Simulation summary

| crystal | symmetry | case | method | remark | result | experiment |
|---|---|---|---|---|---|---|
| Li4Br3Cl | Pm-3m | Te substituting for Br, 1 in 12 | DFT (PBE) | - | ΔE_sub 3.15 eV | - |
| PtPdZn2 | Pmmm | - | DFT (PBEsol) | - | electronic DOS in a window of about ±0.2 eV centered on the Fermi energy 0.197 states/eV per atom; mean Fermi velocity ⟨vF⟩ 10.49 10⁵ m/s; polycrystalline shear modulus in the Voigt-Reuss-Hill approximation 69.23 GPa; aggregate Young's modulus Y (VRH) 185.2 GPa | - |
| hexagonal WN | P6_3mc, no. 186 | - | SevenNet-l3i5 (machine-learned potential) | - | V/N 11.9 Å3/atom | WN (P-6m2): volume 10.23 Å³/atom (diffraction) |
| 3R-MoSe2 | R3m, no. 160 | - | HSE06@PBE | - | calculated bandgap 1.29 eV | MoSe2 (3-layer polytype, R3m): optical gap 1.4 eV (nanostructure, 2 layers, 4 K, photoluminescence) |
| rhombohedral ordered AlSe0.5S0.5 | R3m, no. 160 | ultrathin sheet, 2 layers | PBEsol+D3 | - | calculated minimum direct band gap 2.359 eV | - |
| tetragonal NiAgCu2Al2 | P4mm, no. 99 | - | DFT (PBE) | - | formation energy from the elements -0.23 eV atom⁻¹ | - |
| Mo3S4Se2 | Cm | sheet, 2 layers | PBE+D3(BJ) | doubtful | electron affinity χ 3.72 eV | - |
| TiAl2 | Cmcm | neutral Ti vacancy, 36-atom cell | DFT (r2SCAN) | - | electronic DOS in a window of about ±0.4 eV centered on the Fermi energy 0.622 states/eV per atom | - |
| rhombohedral InTe | R3m, no. 160 | ultrathin sheet, 3 layers | PBE+D3(BJ) | - | cleaving energy 0.33 J/m^2 | - |
| α-quartz SiO2(0001) surface | - | 5.5 Å film | LAK | doubtful: it includes the strain energy of another functional's geometry | surface energy γ 2.58 J/m^2 | SiO2 (quartz, P3121): mean surface energy 0.78 J/m² (powder) |
| Au3In2Sb | C2/m | (010) surface, 10.5 Å film | DFT (PBEsol) | doubtful | electronic DOS in a window of about ±0.2 eV centered on the Fermi energy 0.372 states/eV per atom | - |
| rutile HfO2(001) surface | - | 4.8 Å film | DFT (PBE) | - | IP 4.74 eV | - |
| trigonal ordered Hf0.5Ti0.5Se2 | P-3m1, no. 164 | Cl_Se (next to 3 Hf), 6.25% Cl | optB88-vdW | - | electronic DOS in a window of about ±0.4 eV centered on the Fermi energy 0.380 states/eV per atom | - |
| WSeTe | Imm2 | sheet, 1 layer | r2SCAN+rVV10 | - | IP 5.00 eV | - |
| cubic LiI | Fm-3m, no. 225 | - | DFT (PBEsol) | - | calculated widest band gap in the vicinity of the Fermi level 4.305 eV; calculated E_LUMO − E_HOMO 4.305 eV | band gap 6.1 eV (NaCl structure) |
| rhombohedral GeSb2Se2Te2 | R3m, no. 160 | Ga_Ge, 1 in 4 | rev-vdW-DF2 | - | unit-cell parameter a 4.146 Å; cell parameter along the c axis 39.67 Å; average nearest-neighbor distance at the 3-coordinate dopant site 2.668 Å; change in cell volume per atom -0.571 % | - |